Computed values

| formula | symmetry | system | method | result | lab value |
|---|---|---|---|---|---|
| α-ruthenium tetraphosphide | P2₁/c | - | r²SCAN | E_form -0.5 eV/atom | - |
| potassium lead tribromide (KPbBr₃) | R3̄ | - | r2SCAN+rVV10 | E_form -1.4 eV/atom | - |
| BaIn₂ | Imma | - | r²SCAN | ρ 6.23 g cm⁻³; energy relative to competing phases -74 meV atom⁻¹; atomisation energy per atom 2.93 eV/atom; density of states at the Fermi level 0.19 per eV per atom | - |
| LiTaS₂ | P2₁/m | - | r²SCAN | magnetization M 0.0 μB per atom | - |
| Li₃(N₃)Cl₂ | C2/m | compare: mixture | RPBE against the same mixture | E_RPBE(compound) − E_RPBE(competing-phase mixture) 47 meV atom⁻¹ | - |
| Pb2BiO2 | P21/m | - | rev-vdW-DF2 | calculated Eg 0.5 eV | - |
| Ba2YPaO6 | R-3 | - | HSE | calculated lowest direct bandgap 5.54 eV | - |
| ditungsten boride (W₂B) | Cmcm | - | isotropic Eliashberg theory in PBEsol | superconducting critical temperature Tc from the isotropic Eliashberg equations 2.0 K | W2B (I4/mcm): superconducting temperature 3.1 K |
| Co₂Ni₂Be₃Ge | R3̄m | - | r²SCAN | magnetization M 0.0 μB per atom | - |
| lead cyanamide (PbCN₂) | Pnma | - | r2SCAN+rVV10 | magnetization M 0.0 μB per atom | - |
| KAgSc₂O₄ | P3̄m1 | - | r2SCAN+rVV10 | magnetization M 0.0 μB per atom | - |
| Sr2BeO3 | Cmce | - | r²SCAN | ρ 4.85 g cm⁻³; energy relative to competing phases 15 meV atom⁻¹; atomisation energy per atom 5.62 eV/atom | - |
| TeICl | P2₁/m | - | optB86b-vdW | magnetization M 0.0 μB per atom | - |
| Be₂ZrF₈ | P4̄2m | temperature: 300 | Boltzmann equation in PET-OMAD (on a structure that the potential relaxed and DFT didn't) | average lattice thermal conductivity at room temperature from the Boltzmann transport equation with a machine-learned potential 6.80 W/m·K; phonon thermal conductivity in the direction of highest conductivity at room temperature from Boltzmann transport calculations with an ML potential 8.70 W/m·K; smallest eigenvalue of κ_lat (ML potential, phonon BTE, T = 300 K) 5.80 W/m·K; lattice thermal conductivity anisotropy ratio κ_max/κ_min at room temperature (BTE, machine-learned potential) 1.50; average isotopically pure lattice thermal conductivity at room temperature (BTE, machine-learning potential) 6.80 W/m·K; average phonon linewidth-to-frequency ratio at room temperature from the Boltzmann transport equation with a machine-learned interatomic potential 2.2 % | - |
| calcium carbide (CaC₂) | Immm | - | r2SCAN+rVV10, for the best-conducting or the mean polarisation | threshold energy for interband transitions to give ε″ = 1 (most conductive or averaged polarisation) 1.34 eV; lowest plasmon energy (best-conducting or mean polarization) 1.66 eV | - |
| La₂PdAs₂ | P6₃/mmc | - | r2SCAN+rVV10 | magnetization M 0.0 μB per atom | - |
| Zn₃In₂O₆ | R3m | - | r²SCAN | ρ 6.19 g cm⁻³; energy relative to competing phases 84 meV atom⁻¹; atomisation energy per atom 4.04 eV/atom | - |
| Na₃NiGe₃ | Cmcm | - | DFT-LDA | magnetization M 0.0 μB per atom | - |
| BaZnGaSn₂ | I4mm | - | r²SCAN | intrinsic resistivity at 300 K 15 μΩ cm | - |
| K₂LiCaAu | P2₁/m | - | r²SCAN | magnetization M 0.0 μB per atom | - |
| MgSnS₂ | I4₁/amd | - | HSE | calculated lowest direct bandgap 0.62 eV | - |
| D019 Ti₃Ga | P6₃/mmc | - | r²SCAN | magnetization M 0.0 μB per atom | - |
| Ca2NiRhN2 | Pmmm | - | r²SCAN | intrinsic resistivity at 300 K 7 μΩ cm | - |
| K₂HgTe₂ | C2/m | - | r2SCAN+rVV10 | calculated lowest direct bandgap 2.12 eV | - |
| Zn₂SeIBr | C222 | - | HSE06+D3 | calculated Eg 3.3 eV | - |
| LaZrZn₂ | P4/mmm | - | r²SCAN | mean atomic volume 22 A^3/atom | - |
| YGa₂Si₂ | P3̄m1 | - | r²SCAN | E_form -0.3 eV/atom | - |
| K₂NaAuO₂ | Ibam | - | HSE | calculated Eg 3.2 eV | - |
| Rb₂AgPdCl₅ | P4/mmm | - | a calculation of effective masses (r2SCAN on HSE06's structure, without spin-orbit coupling) | mh* along the lightest direction 0.71 mₑ; mh* along the heaviest direction 0.79 mₑ; energy separation to the next band at the valence band maximum 0.53 eV; smallest vertical gap to the next band up among states near the conduction band edge 3.77 eV; minimum VB1–VB2 splitting over states near the VBM 0.35 eV; maximum electron or hole effective mass over all directions (r2SCAN) 0.79 mₑ | - |
| Sb₄O₅Br₂ | P2₁/c | - | HSE | calculated Eg 3.1 eV | band gap 3.4 eV (powder, UV-vis absorption edge) |
| Y2CSe | R-3m | - | r²SCAN | magnetization M 0.0 μB per atom | - |
| K₃Lu₂Zn₅Ge₅ | P6̄m2 | - | r²SCAN | net transport spin polarization along the majority-spin direction 0.0 %; lowest Drude plasma frequency in any crystal direction 0.10 eV; ωp (maximum over directions) 3.21 eV; bulk resistivity times mean free path, ρ0λ 52.2 10⁻¹⁶ Ω m²; (ρλ)_min (best transport axis) 34.9 10⁻¹⁶ Ω m²; √⟨v_F²⟩ 6.08 10⁵ m/s | - |